TiNbN₂ (C2/m), uniaxial [010] strain of -1.5% by PET-MAD-S 1.6 (machine-learned potential) => energy relative to the unstrained cell 2.241 meV/atom, uniaxial stress, positive in tension -4.638 GPa
Mg₂Cd₂Se₃Te (Cm) by PBE => elastic Debye temperature 196.9 K
MgPb2S3 (Pmn21) by PET-OMAD-S (machine-learned potential) (remark: without LO-TO splitting) => highest zone-center phonon 351 cm⁻¹
ZrSSe, sheet by PBEsol (remark: doubtful) => ionization energy 5.7 eV
Al₂Ga₄P₃As₃ (P1), uniaxial [010] strain of -2% by PBEsol => hole mass (harmonic mean over directions) 0.196 m_e, energy relative to the unstrained cell 3.272 meV/atom, uniaxial stress, positive in tension -2.417 GPa
YTaO4 (P-4m2) by GW (G₀W₀@PBE) => calculated band gap 3.7 eV; vs experiment: YTaO4 (phase not stated): optical gap = 5.2 eV (luminescence excitation spectrum)
ordered Hf₀.₅Zr₀.₅O₂ (Pmmn), under 8 GPa pressure by PBEsol => volume 11 Å³ per atom
W₂MoCrC₄ (Pmm2), ordering with Pmm2 symmetry, 67% of pairs unlike by PET-OMat-S (machine-learned potential) => energy relative to the Pmm2 order with 44% unlike pairs -2.840 meV/atom
Na₃ClI₂ (P-3m1) by PBE+D3 => volume 29 Å³ per atom
CuVOTe (P4/nmm) by MACE-MPA-0 (machine-learned potential) => volume 17 Å³ per atom
ordered In₀.₅Ga₀.₅Sb (Cm), ordered P1 structure by r2SCAN => formation energy -0.2 eV per atom
ordered Sc₀.₅Ga₀.₅N (P4/mmm) by MACE-MPA-0 (machine-learned potential) => elastic constant C44 120.2 GPa
CsAgVF₆ (Imma) by r2SCAN => largest spin moment on one atom 1.200 μB
Fe (I4/mmm), +2.4% biaxial strain in the (001) plane by PBEsol => volume 10 Å³ per atom; vs experiment: unstrained Fe (Im-3m): volume = 11.76 Å³/atom (298 K, diffraction)
RbNaSeO₄ (P-3m1) by PBEsol (remark: doubtful) => hole mass (harmonic mean over directions) 4.662 m_e
Ag5PS4Cl2 (Amm2) by PBEsol => lowest optical phonon at the zone centre (negative if imaginary) 22.21 cm⁻¹, mean electronic relative permittivity 7.025, long-wavelength refractive index (mean over directions) 2.650
Ca₅Ge₃H (I4/mcm), under +4.5% shear between [100] and [001] by PBE => energy relative to the unstrained cell 4.538 meV/atom, shear stress 1.389 GPa
Pb₃SnO₄ (Pm), -1% isotropic strain within the (001) plane by rev-vdW-DF2 => energy relative to the unstrained cell 1.503 meV/atom, mean in-plane stress, positive in tension -1.039 GPa
In₃P₂As (P3m1), ordering with P3m1 symmetry, 33% of pairs unlike by r2SCAN+rVV10 (remark: doubtful: it includes the strain energy of another functional's geometry) => formation energy -0.3 eV per atom
tetragonal BaO2 (I4/mmm), +2% biaxial strain in the (110) plane by PBE => strain normal to the (110) plane -1.203 %
RuPt₄ (I4/mmm), +0.75% isotropic strain within the (001) plane by PBE => calculated band gap 0.0 eV
CrMnPGe (P3m1) by PET-OMat-S (machine-learned potential) (remark: not the ground state) => bulk modulus 114 GPa
Al₃PAsSb (P3m1) by PET-OMat-S (machine-learned potential) => lowest optical phonon at the zone centre (negative if imaginary) 52.39 cm⁻¹
W2AlN (P63/mmc), on the lattice of Ti2AlN by PBEsol => density of states at the Fermi level 0.825 states/eV per atom, elastic constant C11 190.0 GPa, elastic constant C12 187.4 GPa, elastic constant C13 285.0 GPa, elastic constant C33 342.1 GPa, elastic constant C44 91.38 GPa
InGaAlP3 (Cm) by PBE => formation energy -0.4 eV per atom
trigonal Ge₂Sb₂Te₅, -2% isotropic strain within the (0001) plane by LDA (VWN) (remark: doubtful: the gap is so narrow that the bands may be crossed or inverted) => calculated band gap 0.1 eV; vs experiment: unstrained Ge2Sb2Te5 (hexagonal, P-3m1): optical gap = 0.5 eV
PbTiO₃ (P4mm), +1.2% isotropic strain within the (100) plane by WC => volume 12 Å³ per atom; vs experiment: unstrained PbTiO3 (P4mm): volume = 12.62 Å³/atom (298 K, diffraction)
La₂Zr₂O₇ (Fd-3m), -2.4% [001] uniaxial strain, lateral dimensions fixed by HSE06@PBE => calculated band gap 5.6 eV
Ge₂CO₆ (C2) by PBEsol => mean distance from the Ge site to its 4 nearest neighbours 1.758 Å
TaNb3C2N2 (R-3m), -1.6% biaxial strain in the (0001) plane by MACE-MPA-0 (machine-learned potential) => energy relative to the unstrained cell 6.695 meV/atom, mean in-plane stress, positive in tension -5.880 GPa
CaSn (Cmcm) by PBE+D3(BJ) => volume 30 Å³ per atom
CsBa (C2/m), uniaxial [010] strain of +0.5% by PBEsol => longest distance from Cs to its first shell of neighbours 5.174 Å, mean transverse strain -0.137 %